First-principles data

| crystal | symmetry | functional | mean atomic volume [Å³ per atom] | experimental value |
|---|---|---|---|---|
| Ba2SnPbO6 | No. 123 | PBEsol | 15.0 | - |
| Li4ZrS3O | Cmc21 | PET-MAD-S 1.6 (machine-learned potential) | 17.5 | - |
| Pt | - | PBE | 15.6 | volume = 15.08 Å³/atom (diffraction) |
| MnFePt2 | No. 47 | PW91 | 14.4 | - |
| Si2GeC | No. 8 | LDA | 14.6 | - |
| PbSi4CGe4 | R3m | r2SCAN | 21.0 | - |
| C | No. 227 | PBE+D3(BJ) | 5.7 | volume = 5.67 Å³/atom (323 K, diffraction) |
| ordered In0.5Ga0.5AlO3 | No. 146 | PET-OMat-S (machine-learned potential) | 10.1 | - |